Calculated properties

Hf4Ti3N7 (R-3m, no. 166)
functional: r2SCAN meta-GGA
a: 3.129 Å
lattice parameter c: 53.17 Å
density ρ: 10.56 g cm⁻³
mean distance to the closest neighbouring atom: 2.193 Å
shortest bond length from Hf to its first coordination sphere: 2.214 Å
maximum first-shell Hf–neighbour separation r_max: 2.255 Å

cubic perovskite calcium titanate
functional: HSE06 hybrid DFT
calculated band gap: 3.27 eV
experiment: CaTiO3 (Pnma): band gap = 3.3 eV (powder, diffuse reflectance)

half-Heusler TiNiSi
functional: GW (G0W0@PBE)
calculated smallest valence-to-conduction band gap at the same k-point: 2.174 eV

Sr2ScNbO6 (P4/mmm, no. 123)
functional: GGA-PBE
remark: doubtful
hole effective mass mh* harmonically averaged over directions: 1.488 mₑ

Sr2Mn2O5 (P4/mmm, no. 123), treated as non-magnetic
functional: GGA-PBE
density of states within about 0.2 eV of the Fermi energy: 1.018 states/eV per atom
total energy relative to the ferromagnetically initialized calculation: 1123 meV per Mn atom

PtSnS4, 2D slab
functional: AM05
VBM depth below vacuum: 6.04 eV

AuInSe2 (P3m1, no. 156)
functional: PBE+D3(BJ)
calculated band gap: 0.00 eV

CaMnCoP2 (I-4m2, no. 119)
functional: GGA-PBE
density of states within about 0.2 eV of the Fermi energy: 0.431 states/eV per atom

AuNiPdSn (P3m1, no. 156)
functional: PET-OMat-S (machine-learned potential)
B0: 98 GPa

CdHgSSe (R3m, no. 160), (0001) in-plane biaxial strain of -4.5%
functional: HSE06 hybrid DFT
calculated band gap: 0.72 eV

Na4B2O5 (C2/c, no. 15), (100) in-plane biaxial strain of +2%
functional: GGA-PBE
strain-induced change in total energy: 1.768 meV per atom
mean in-plane stress (negative in compression): 1.352 GPa

BiAlO3 (P63/mmc, no. 194)
functional: r2SCAN meta-GGA
calculated band gap: 1.76 eV

KAgH2O2 (Pm, no. 6)
functional: GGA-PBE
K-site bond length averaged over the 7 nearest neighbours: 2.736 Å

wurtzite indium phosphide
functional: GFN1-xTB (tight binding)
frequency of the lowest Γ-point optical mode (negative values denote imaginary frequencies): 46.25 1/cm

Ba2PSbO6 (Fm-3m, no. 225)
functional: MACE-MPA-0 (machine-learned potential)
remark: without LO-TO splitting
highest-frequency Γ mode without LO–TO splitting: 648 1/cm

zinc sulfide (P3m1, no. 156)
functional: r2SCAN meta-GGA
formation enthalpy: -0.98 eV/atom
experiment: ZnS (zincblende, F-43m): formation enthalpy = -206 kJ/mol (298.15 K)

ordered ZnS0.6Se0.4 (R3m, no. 160)
functional: HSEsol
calculated band gap: 2.50 eV

sodium lanthanum sulfide (R-3m, no. 166)
functional: GGA-PBEsol
formation enthalpy: -1.86 eV/atom

GaB2N2P (Cm, no. 8)
functional: GGA-PBEsol
CBM effective mass: 0.67 mₑ

Mg2Cu3O5 (Imm2, no. 44)
functional: GGA-PBEsol
density of states within about 0.2 eV of the Fermi energy: 0.388 states/eV per atom
spin polarization near EF: 5.51 %
largest local magnetic moment (spin contribution): 0.546 μB

naquite (iron monosilicide), under uniaxial strain of -3% in the [001] direction
functional: GGA-PBE
strain-induced change in total energy: 10.75 meV per atom
uniaxial tensile stress (negative in compression): -10.65 GPa

Zn2HgSeTe2 (P3m1, no. 156)
functional: SevenNet-0 (machine-learned potential)
average volume per atom: 29.8 Å³ per atom

Nb2RuCu (P4mm)
functional: GGA-PBE
density of states within about 0.2 eV of the Fermi energy: 0.665 states/eV per atom
average band velocity magnitude at EF: 3.480 10⁵ m/s

TaSiC2 (P3m1), P3m1 order with 38% unlike pairs
functional: PET-OMAD-S (machine-learned potential)
average volume per atom: 12.2 Å³ per atom